Crystal  Symmetry  System  experimental value  Method  Remark  Result
PtSSe  P-3m1, #164  ordered P-3m1 structure with 12% unlike-atom pairs  -  r2SCAN+D3(BJ)  doubtful: it includes the strain energy of another functional's geometry  configurational energy relative to the ordered P3m1 structure containing 25% unlike pairs -1.289 meV/atom
As3Sb  Pm, #6  P = 2 GPa  -  LDA  without LO-TO splitting  maximum zone-center phonon frequency (no LO-TO splitting) 214 cm^-1
CoPd2RuSi8  P2/m, #10  P = 2.5 GPa  -  PBE  -  lattice parameter a 7.033 Å; cell length b 3.888 Å; lattice parameter c 6.934 Å; calculated density 5.583 g/cm3; mean distance to the closest neighbouring atom 2.361 Å; ⟨d⟩ from the Pd site to its 8 NNs 2.490 Å
Al2NP  P-6m2  -  -  PBE+D3(BJ)  doubtful: it relaxed to a cell whose proportions differ from the given one's by over 8%  wavenumber of the lowest-lying optical phonon at the Brillouin zone centre (negative if imaginary) -279.5 cm^-1
N2SiZn  R3m, #160  -  -  PBE+D3(BJ)  -  bulk modulus B_0 180 GPa
C2Cs2Pt  P-3m1, #164  -  volume 28.71 Å³/atom (diffraction)  PBE  -  atomic volume 30 Å^3/atom
Ag2AsBiS6Sn  P312, #149  -  -  PBE  doubtful  electronic DOS in a window of about ±0.4 eV centered on the Fermi energy 0.111 states/eV per atom
rhombohedral double perovskite Ba2IrLaO6  -  -  -  MACE-MPA-0 (machine-learned potential)  -  atomic volume 16 Å^3/atom